Simulation summary

antifluorite Mg2Pb, +3% uniaxial strain along [001] by DFT (PBEsol) (remark: without LO-TO splitting) => top optical phonon 206 cm-1
SrPbBr4 (strontium lead bromide) (P4/nmm, tetragonal) by GW (G0W0 from PBE) => theoretical band gap 3.82 eV
cubic BAs, +1% biaxial strain in the (001) plane, other dimensions held by SCAN => energy relative to the unstrained cell 2.559 meV/atom, mean in-plane stress, positive in tension 3.546 GPa
NbMoS4 (niobium molybdenum sulfide), isolated sheet, +1% uniaxial strain in its plane, at right angles to a shortest lattice vector by r2SCAN meta-GGA => work function 6.17 eV
Sc3In3GaN7 (scandium indium gallium nitride) (R3m, rhombohedral), +0.75% biaxial strain in the (0001) plane by PET-OMAD-S (machine-learned potential) => volume 11.6 Å³/atom
PtCuAl intermetallic (I4mm, tetragonal) by DFT (PBE) => density of states within about 0.2 eV of the Fermi level 0.357 states/eV per atom, mean Fermi velocity 8.537 10⁵ m/s
Nb2MnC2 (niobium manganese carbide) (P4/mbm, tetragonal) by DFT (PBE) => net moment 0.30 μB/atom
ordered W0.5Mo0.5Se3 (P4/mmm, tetragonal) by DFT (PBE) => energy of formation 0.17 eV/atom
CoPtPAs (Pmm2, orthorhombic) by r2SCAN meta-GGA => density of states within about 0.2 eV of the Fermi level 0.572 states/eV per atom
Li2Ag intermetallic (R3m, rhombohedral) by DFT (PBE) => energy of formation -0.11 eV/atom
Ga5AlN6 (gallium aluminum nitride) (Cm, monoclinic), -1.5% biaxial strain in the (001) plane by DFT (PBE) => longest distance from Al to its first shell of neighbours 1.905 Å, strain normal to the (001) plane 1.049 %
V4CN3 (Pm-3m, cubic), at 7.5 GPa by PET-MAD-S 1.6 (machine-learned potential) => shear modulus (Hill average) 137.1 GPa, Young's modulus (Hill average) 355.6 GPa, elastic constant C11 612.2 GPa, elastic constant C12 131.6 GPa, elastic constant C44 92.45 GPa, Poisson's ratio (Hill average) 0.297
Hf4AgCu intermetallic (C2/m, monoclinic), -3% uniaxial strain along [001], other dimensions held by DFT (PBEsol) => mean distance to the nearest neighbour 2.840 Å, shortest distance from Cu to its first shell of neighbours 2.822 Å, longest distance from Cu to its first shell of neighbours 3.163 Å
ScLuO3 (R3) by DFT (PBE) => mean electron mass 4.32 m_e
La2FeTiS6 (lanthanum iron titanium sulfide) (Fm-3m, cubic) by DFT (PBE) (remark: doubtful) => density of states within about 0.2 eV of the Fermi level 0.241 states/eV per atom
galena (PbS) by WC => theoretical band gap 0.16 eV; vs experiment: band gap 0.41 eV (cubic, 298 K)
AlB4N3Sb2 (Cm, monoclinic) by DFT (PBEsol) => energy of formation -0.31 eV/atom
Lu3ZrTe4 (lutetium zirconium telluride) (Pm-3m, cubic) by DFT (PBE) => energy of formation -0.90 eV/atom
Pb2HfSnO6 (lead hafnium tin oxide) (I4/m, tetragonal), -1.6% biaxial strain in the (100) plane by SevenNet-l3i5 (machine-learned potential) => energy relative to the unstrained cell 6.289 meV/atom, mean in-plane stress, positive in tension -4.559 GPa
In4AlP5 (Imm2), at 4 GPa by DFT (PBE) => hole mass (harmonic mean over directions) 0.207 m_e
trirutile-type MgTa2O6, -1.6% uniaxial strain along [001] by DFT (PBEsol) => theoretical band gap 2.89 eV; vs experiment: unstrained MgTa2O6 (P42/mnm): band gap 4.28 eV (absorption edge in optical transmission)
cubic LaAlO3 (Pm-3m), -1.5% uniaxial strain along [111] by DFT (PBEsol) (remark: without LO-TO splitting) => top optical phonon 699 cm-1
MgGaAlO4 (magnesium gallium aluminum oxide) (Imma, orthorhombic) by DFT (PBEsol) => lattice constant a 5.780 Å, lattice constant b 5.858 Å, lattice constant c 8.255 Å, density 4.396 g/cm³, mean distance to the nearest neighbour 1.941 Å, shortest distance from Al to its first shell of neighbours 1.923 Å
Ga3PAs2 (Cm, monoclinic), -2% uniaxial strain along [010] by DFT (PBE) => theoretical band gap 0.53 eV